Crystal, Space group, Case, experiment, Functional, Remark, Result
Cd₂O₈Zr₃, "C2/m, no. 12", under uniaxial strain of -0.8% in the [001] direction, -, DFT (PBEsol), -, V/N 14 A^3/atom
Nb₄W, "I4/m, no. 87", "biaxial ε_∥ = +0.75%, (001) plane", -, DFT (r2SCAN), without LO-TO splitting, maximum zone-center phonon frequency (no LO-TO splitting) 218 1/cm
B2NP, P-4m2, -, -, PET-OMat-S (machine-learned potential), -, bulk modulus K 225 GPa
Rb2HOCl, P21/m, -, -, DFT (LDA), doubtful, directionally averaged hole effective mass (harmonic mean) 8.383 mₑ
CRu₂YZn₂, "P4/mmm, no. 123", -, -, DFT (PBEsol), -, elastic modulus C33 241.8 GPa; elastic modulus C44 64.37 GPa; isotropically averaged Drude plasma energy 4.074 eV; intraband plasma frequency ω_p (E ∥ ab) 4.243 eV; ω_p ∥ c 3.715 eV; directionally averaged resistivity–mean free path product 14.99 10⁻¹⁶ Ω m²
lanthanum sulfide, "R3̄, no. 148", -, La2S3 (Pnma): volume = 25.78 Å³/atom (diffraction), WC, -, V/N 31 A^3/atom
InAl2P2Bi, Cm, on the lattice of InAl2P2Sb, -, DFT (PBEsol), -, computed energy band gap 0.5 eV
AuBaInZn, "R3m, no. 160", -, -, hybrid DFT (HSE06), -, min. optical phonon freq. at Γ (imag. as negative) 57.48 1/cm
GaMn₂Si, "P4/mmm, no. 123", constrained to the Mn₂AlSi lattice, -, hybrid DFT (HSE06), "doubtful: the cells may be in different spin or electronic states, so their differences needn't come from the stated change; without LO-TO splitting", maximum zone-center phonon frequency (no LO-TO splitting) 347 1/cm
CsRb2MgBr5, Immm, -0.75% biaxial strain in the (100) plane, -, r2SCAN+D3(BJ), -, E_strain 0.527 meV/atom; direction-averaged in-plane stress σ_ip (positive for tension) -0.317 GPa
AsNbP₃Ta₃, "Cm, no. 8", -, -, PET-OMat-S (machine-learned potential), -, bulk modulus K 195 GPa
ScNi2P2, P-3m1, -, -, vdW-DF3-opt2, -, V/N 14 A^3/atom
GaAl5P6, C222, -, -, DFT (r2SCAN), -, polycrystalline transverse sound velocity 4.481 km/s; Debye temperature from elastic constants 541.9 K
Ir₅Re, "Cmmm, no. 65", "(001) in-plane biaxial strain of +3%, no out-of-plane cell relaxation", -, DFT (r2SCAN), -, average nearest-neighbor distance 2.718 Å; shortest Ir–X distance (X in the first shell) 2.696 Å; maximum first-shell Ir–neighbour separation r_max 2.937 Å
Ga₄HgP₄Se, "R3m, no. 160", -, -, PET-MAD-S 1.6 (machine-learned potential), without LO-TO splitting, maximum zone-center phonon frequency (no LO-TO splitting) 376 1/cm
AsNaSn, "R3m, no. 160", -, -, RPA@r2SCAN, -, formation energy from the elements -0.4 eV/atom
Ti2PdZn, I4/mmm, -, -, PET-OMat-S (machine-learned potential), -, elastic modulus C44 62.78 GPa; Hill-averaged Poisson ratio 0.426; longitudinal wave speed c_L in a polycrystal 4.424 km/s; polycrystalline transverse sound velocity 1.586 km/s; Debye temperature from elastic constants 214.4 K
LaYInAl, F-43m, -, -, DFT (r2SCAN), -, density of states within about 0.2 eV of the Fermi energy 0.420 states/eV per atom; average Fermi velocity 5.322 10⁵ m/s
AlCu, "Cm, no. 8", -, AlCu (C2/m): volume = 14.03 Å³/atom (diffraction), DFT (r2SCAN), -, V/N 13 A^3/atom
MoPd2Au2, P-3m1, -, -, DFT (r2SCAN), without LO-TO splitting, maximum zone-center phonon frequency (no LO-TO splitting) 228 1/cm
Cu₂SSe₃SiZn, "Cm, no. 8", -, -, r2SCAN-L, -, formation energy from the elements -0.5 eV/atom
AgAu₂In, "Pmm2, no. 25", -, -, WC, -, density of states within about 0.2 eV of the Fermi energy 0.344 states/eV per atom; average Fermi velocity 9.732 10⁵ m/s
MoSi2C3, P3m1, -, -, DFT (r2SCAN), -, V/N 11 A^3/atom
germanium tetrabromide, "I4̄2m, no. 121", -, -, HSE06+D3, -, computed minimum vertical band gap 4.532 eV
BaCdOTe, P63mc, -, -, DD-RSH-CAM, -, computed minimum vertical band gap 2.869 eV
CN₃NbZr₃, "Amm2, no. 38", -, -, DFT (PBEsol), -, density of states within about 0.2 eV of the Fermi energy 0.326 states/eV per atom; Voigt–Reuss–Hill shear modulus 171.6 GPa; Hill-averaged Young's modulus 425.4 GPa; Hill-averaged Poisson ratio 0.240; longitudinal wave speed c_L in a polycrystal 8.186 km/s; polycrystalline transverse sound velocity 4.789 km/s
NaGeO6I, P312, -1% biaxial strain in the (0001) plane, -, hybrid DFT (HSE06), without LO-TO splitting, maximum zone-center phonon frequency (no LO-TO splitting) 750 1/cm
GePd₅, "R32, no. 155", -, -, PET-OMat-S (machine-learned potential), -, formation energy from the elements -0.2 eV/atom
HgMg₃S₂Se₂, "R3m, no. 160", -, -, DFT (PBEsol), -, formation energy from the elements -1.0 eV/atom
AlNSiTi, "P6₃mc, no. 186", -, -, MACE-MPA-0 (machine-learned potential), doubtful: it relaxed to a cell whose proportions differ from the given one's by over 8%, min. optical phonon freq. at Γ (imag. as negative) 27.35 1/cm
Hf₃S₈W, "P6̄m2, no. 187", -, -, r2SCAN-L, -, density of states within about 0.4 eV of the Fermi energy 0.241 states/eV per atom
Bi₂PbZn, "I4̄2d, no. 122", -, -, v2-sregTM, -, computed energy band gap 0.0 eV